First-principles data

In4GaB2P7 (space group Imm2, no. 44) by DFT-r2SCAN -> atomic volume 20.3 Å3/atom
Ni5PdIn9 (space group P31m, no. 157) by HSE12s -> atomic volume 17.9 Å3/atom
C3H3P7S3 (space group P-1, no. 2) by r2SCAN+D3(BJ) -> atomic volume 16.5 Å3/atom
tetragonal Nb5Ge3 by PET-MAD-S 1.6 (machine-learned potential) -> atomic volume 16.8 Å3/atom
La2OS2 (space group P4/nmm, no. 129) by rVV10 -> atomic volume 24.6 Å3/atom
TaGe (space group P63/mmc) by MACE-MPA-0 (machine-learned potential) -> atomic volume 16.8 Å3/atom
HfZrTiSiS8 (space group I-4, no. 82) by MACE-MPA-0+D3(BJ) (machine-learned potential) -> atomic volume 18.7 Å3/atom
CaV4O10 (space group Pmm2, no. 25), spins antiparallel between neighbouring (100) planes by DFT-PBEsol -> atomic volume 12.8 Å3/atom
sudovikovite (PtSe2) by DFT (LDA) -> atomic volume 19.8 Å3/atom; vs observed: volume 20.18 Å³/atom (diffraction)
BI3 (space group P63/m, no. 176), under 2 GPa pressure by PET-OMat-S+D3(BJ) (machine-learned potential) -> atomic volume 32.3 Å3/atom; vs observed: BI3 (P63/m) at ambient pressure: volume 38.96 Å³/atom (diffraction)
C10H8N2 (space group P21/c, no. 14), +1% uniaxial strain parallel to [001] by r2SCAN+D3(BJ) -> atomic volume 10.2 Å3/atom; vs observed: unstrained C10H8N2 (P21/c): volume 10.67 Å³/atom (100 K, diffraction)
Ag2CdSnTe4 (space group I-42m, no. 121), -1% uniaxial strain parallel to [001] by DFT-r2SCAN -> atomic volume 33.9 Å3/atom
CaCoNiSn2 (space group I-4m2, no. 119) by DFT (LDA) -> atomic volume 18.9 Å3/atom
stannite Cu2CdGeSe4 (space group I-42m), -3% biaxial strain in the (100) plane by PBEsol+D3(BJ) -> atomic volume 21.9 Å3/atom
L10 TiIr, -2.4% uniaxial strain parallel to [001] by HSE12s+SOC -> atomic volume 14.5 Å3/atom; vs observed: unstrained TiIr (P4/mmm): volume 15.21 Å³/atom (diffraction)
Sb2S2Se (space group R-3m, no. 166) by PET-OMat-S+D3(BJ) (machine-learned potential) -> atomic volume 24.8 Å3/atom